DFT results

According to MS2, LiBaB9O15 (R-3c) has a volume of 11.5 Å³/atom. Measurements on it find a volume of 11.37 Å³/atom (293 K, diffraction).
At the r2SCAN, at 300 K with vibrations level, Cr2GaC (P63/mmc) shows a volume of 12.0 Å³/atom.
According to optB88-vdW, InBr3 (C2/m) has a volume of 31.6 Å³/atom. Experiment gives it a volume of 30.33 Å³/atom (diffraction).
According to RPBE, CsCuS6 (P-1) (remark: it relaxed far from the starting structure) has a volume of 35.0 Å³/atom. As measured, CsCuS6 (P-1) has a volume of 25.24 Å³/atom (diffraction).